Computed values

| compound | symmetry | system | experiment | functional | remark | result |
|---|---|---|---|---|---|---|
| TiTaO4 | I41md | - | - | HSE06 hybrid DFT | - | net magnetic moment μ 0.17 μB/atom |
| Ag2Al2SO3 | Pc | - | - | DFT-LDA | - | conduction-band effective mass 0.27 m₀ |
| CsRbLi2Se2 | P4mm | - | - | AM05 | without LO-TO splitting | highest-frequency Γ mode without LO–TO splitting 347 cm^-1 |
| Rh3Cu6InSn2 | C2/m | +3% shear strain between [010] and [100] | - | DFT (PBEsol) | - | softest optical mode frequency at q = 0 (negative if unstable) 74.53 cm^-1 |
| K2SrI4 | C2/m | - | - | HSE06 hybrid DFT | doubtful | hole effective mass m_h* harmonically averaged over directions 4.130 m₀ |
| ordered Ga0.5Al0.5P0.5Sb0.5 | Pmc21 | on the lattice of GaAlAsSb | - | r2SCAN meta-GGA | - | average nearest-neighbor distance 2.493 Å; average nearest-neighbor distance at the 4-coordinate P site 2.453 Å |
| bismuth antimonide (BiSb) | R3m | - | - | r2SCAN meta-GGA | - | cell volume per atom 34.4 Å3/atom |
| Ca2BiBr | R-3m | - | - | PBEsol+D3 | doubtful: it includes the strain energy of another functional's geometry | enthalpy of formation -1.39 eV atom⁻¹ |
| Ba2CuO2I | R-3m | - | - | GW (G₀W₀@r2SCAN) | - | theoretical bandgap energy 3.41 eV |
| Sr2La4Pd3Pt3 | I4/mmm | - | - | HSE06 hybrid DFT | - | DOS near E_F (about ±0.4 eV) 0.474 states/eV per atom |
| YGa6AlN8 | P-42m | - | - | DFT (PBEsol) | - | n_∞ (orientational average) 2.490; signed birefringence (n_ε − n_ω) 0.006 |
| Cd6S5Se | P3m1 | - | - | DFT (PBEsol) | - | cell volume per atom 25.2 Å3/atom |
| V2CN | Amm2 | - | - | r2SCAN meta-GGA | - | DOS near E_F (about ±0.4 eV) 0.418 states/eV per atom |
| chalcopyrite copper indium diselenide | - | +1.6% uniaxial strain along [110], other dimensions held | unstrained CuInSe2 (I-42d): band gap 1.04 eV (298 K) | HSE06 hybrid DFT | - | theoretical bandgap energy 0.72 eV |
| MgCd2Te3 | Pm | - | - | HSE06 hybrid DFT | - | mean separation ⟨d⟩ between magnesium and its 4 closest neighbors 2.802 Å; mean separation ⟨d⟩ between cadmium and its 4 closest neighbors 2.841 Å |
| LaPt5Al2 | I4/mmm | - | - | DFT (PBEsol) | - | bulk modulus 176 GPa |
| Mo8Si3Ge | P422 | - | - | DFT (PBEsol) | - | bulk modulus 254 GPa |
| ordered W0.5Mo0.5Ru | P4/mmm | - | - | DFT (PBEsol) | - | ρ_0λ averaged over transport directions 4.457 10⁻¹⁶ Ω m²; ρ_0λ within the basal plane 4.028 10⁻¹⁶ Ω m²; ρλ along the c-axis 5.660 10⁻¹⁶ Ω m²; Poisson's ratio ν_H in the Hill approximation 0.318; polycrystalline longitudinal sound velocity 5.954 km/s; isotropic aggregate V_S 3.077 km/s |
| Ga3In2S2 | R-3m | - | - | r2SCAN meta-GGA | - | enthalpy of formation -0.05 eV atom⁻¹ |
| Al2Se2Te | I41md | - | - | DFT (PBEsol) | - | cell volume per atom 27.9 Å3/atom |
| zinc gallium selenide (ZnGa2Se4) | P-42m | - | ZnGa2Se4 (defective stannite, I-42m): band gap 2.32 eV (single crystal, 298 K, optical absorption) | HSE06 hybrid DFT | - | theoretical lowest direct bandgap 2.180 eV |
| PdTe3Se2 | P2/m | - | - | r2SCAN meta-GGA | - | mass density 6.519 g cm⁻³; average nearest-neighbor distance 2.662 Å; lattice parameter a 5.164 Å; lattice parameter b 4.035 Å; cell length c 7.932 Å; ∠(a, c) of the conventional cell 94.02 degrees |
| AgBiOTe | Cmme | at 1.5 GPa | - | MACE-MPA-0 (machine-learned potential) | without LO-TO splitting | highest-frequency Γ mode without LO–TO splitting 386 cm^-1 |
| yttrium dialuminide (YAl2) | P6/mmm | +2% biaxial strain in the (0001) plane, other dimensions held | - | MACE-MPA-0 (machine-learned potential) | - | softest optical mode frequency at q = 0 (negative if unstable) 144.2 cm^-1 |